DFT-LDA gives monoclinic CuO (C2/c) a V/N of 10 Å³ per atom. Measurements on it find a volume of 10.13 Å³/atom (diffraction). SCAN predicts that CrB-type scandium monosilicide (Cmcm, orthorhombic) has a unit cell dimension a of 3.987 angstrom, a lattice parameter b of 9.879 angstrom and a cell parameter along the c axis of 3.651 angstrom. Experimentally, ScSi (Cmcm) has a = 3.988, b = 9.882, c = 3.659 Å (powder, experimental cell quoted from ICSD 42946, on the paper's own axes). PBE+D3 predicts that cobalt phosphorus trisulfide (C2/m, monoclinic) has a Co spin magnetic moment ms of 0.71 Bohr magnetons. Experiment gives it an ordered moment of 3.4 μB (monoclinic layered van der Waals, for Co, neutron diffraction). r2SCANh predicts that Pb2V2O11Se2 (P-1, triclinic) has a theoretical minimum direct band gap of 3.50 eV.